Crystal & Symmetry & Theory & Result & expt. \\
\hline
In$_{31}$S$_{32}$Te$_{16}$W & Cm, monoclinic & r2SCAN+rVV10 & volume 31 Å3/atom & - \\
FeMn$_{2}$Sn & Imm2, orthorhombic & r²SCAN & total magnetic moment per atom 0.0 μB/atom & FeMn2Sn (alloy, P63/mmc): saturation moment per atom 1.045 μB (5 K, neutron powder diffraction) \\